Calculated properties

| Compound | Symmetry | Case | Functional | Bulk elastic modulus [GPa] | measured |
|---|---|---|---|---|---|
| Y4MnFe3Si4 | P-4m2 | - | PET-OMat-S (machine-learned potential) | 83 | - |
| TaSbO5 | P2/m | - | PBEsol | 189 | - |
| rhombohedral ordered Ga₀.₂Al₀.₈P | R3m, #160 | - | PET-OMat-S (machine-learned potential) | 81 | - |
| rhombohedral Sn₃Zr₃N₈ | R3, #146 | - | PET-OMat-S (machine-learned potential) | 118 | - |
| Ac2ZnGe | Fm-3m | on the lattice of Ac2ZnSn | PET-OMat-S (machine-learned potential) | 32 | - |
| rhombohedral AlRuTi₅C₃ | R3m, #160 | - | MACE-MPA-0 (machine-learned potential) | 173 | - |
| Ga5P3As2 | R3m | - | PBE | 70 | - |
| Ga3As2P | P3m1 | on the lattice of In3As2P | PBEsol | 20 | - |
| B2 AgLu | - | - | r2SCAN | 83 | - |
| tetragonal Cr₂TaTiC₂ | P4mm, #99 | - | SevenNet-0 (machine-learned potential) | 270 | - |
| rhombohedral ordered Ge₀.₁Si₀.₉ | R3m, #160 | - | PET-OMAD-S (machine-learned potential) | 86 | - |
| CdO | P42/mnm | - | r2SCAN | 91 | CdO (Fm-3m): bulk modulus 147 GPa (powder, high-pressure X-ray diffraction) |
| trigonal GaIn₂P₃ | P3m1, #156 | - | GFN1-xTB (tight binding) | 70 | - |
| rhombohedral BiSb₇ | R3m, #160 | - | LDA | 47 | - |
| delafossite ScAgO2 | R-3m | - | SevenNet-l3i5 (machine-learned potential) | 124 | - |
| orthorhombic Nb₂SC | Imm2, #44 | - | SevenNet-0 (machine-learned potential) | 198 | - |
| wurtzite ZnTe | - | - | revPBE | 40 | ZnTe (zincblende, F-43m): bulk modulus 51 GPa |
| orthorhombic AlGaBAs₃ | C222₁, #20 | - | MACE-MPA-0 (machine-learned potential) | 75 | - |
| trigonal Al₂NP | P3m1, #156 | - | PBE | 111 | - |
| monoclinic VTi₂Hf₂N₅ | C2/m, #12 | - | MACE-MPA-0 (machine-learned potential) | 238 | - |
| trigonal Al₃PAs₂ | P3m1, #156 | - | PBE+D3(BJ) | 78 | - |
| rhombohedral Cr₃Mo₃Ge₂ | R32, #155 | - | PET-OMat-S (machine-learned potential) | 238 | - |
| Ge2Si | P3m1 | - | PET-OMat-S (machine-learned potential) | 67 | - |
| tetragonal W₂SiC | P4/mmm, #123 | on the lattice of Ta2SiC | PBE | 180 | - |